Computed values

DFT (PBE) predicts that the Cs-Tl-Sn compound Cs2TlSn2 in C2/c has an average volume per atom of 52.1 Å³/atom.
r2SCAN meta-GGA predicts that the calcium copper phosphide Ca4Cu7P5 in R3m has an average volume per atom of 16.8 Å³/atom.
r2SCAN+rVV10 gives the potassium ruthenium phosphide K3Ru4P5 in C2/m an average volume per atom of 21.3 Å³/atom.
DFT (PBE) gives the yttrium hafnium oxide Y2Hf4O11 in Cm an average volume per atom of 12.3 Å³/atom.
DFT (PBE) predicts that the lithium molybdenum oxide Li2MoO4 in I-42d has an average volume per atom of 13.0 Å³/atom. When Li2MoO4 (R-3) is measured, the volume is 13.49 Å³/atom (150 K, diffraction).
r2SCAN meta-GGA predicts that MoMg3Li5O8F in R3 has an average volume per atom of 9.0 Å³/atom.
r2SCAN meta-GGA gives the cesium mercury manganese chloride Cs2HgMnCl6 in Fm-3m an average volume per atom of 28.3 Å³/atom.
r2SCAN+rVV10 predicts that the francium copper neptunium telluride FrCuNpTe3 in Cmcm has an average volume per atom of 35.4 Å³/atom.
r2SCAN meta-GGA gives the cadmium zirconium fluoride CdZrF6 in R-3 an average volume per atom of 16.9 Å³/atom.
DFT (PBE) predicts that the Ti-Mn-Zn-Al compound Ti3Mn6ZnAl2 in Immm has an average volume per atom of 13.3 Å³/atom.
r2SCAN meta-GGA predicts that CoZr4N4 in P4/nmm has an average volume per atom of 12.1 Å³/atom.
r2SCAN+rVV10 predicts that CdPb3O4Br2 in I-4m2 has an average volume per atom of 21.4 Å³/atom.
r2SCAN meta-GGA predicts that the gadolinium platinum silicide Gd3Pt4Si4 in Immm has an average volume per atom of 18.9 Å³/atom.
r2SCAN meta-GGA gives hexagonal LaCl3 in P63/m an average volume per atom of 27.0 Å³/atom.
r2SCAN+rVV10 predicts that monoclinic LiBO2 (non-spin-polarized) has an average volume per atom of 8.9 Å³/atom. Experiment gives LiBO2 (P21/c) a volume of 9.26 Å³/atom (diffraction).
r2SCAN meta-GGA gives K2SrSe2O8 in R-3m an average volume per atom of 15.1 Å³/atom.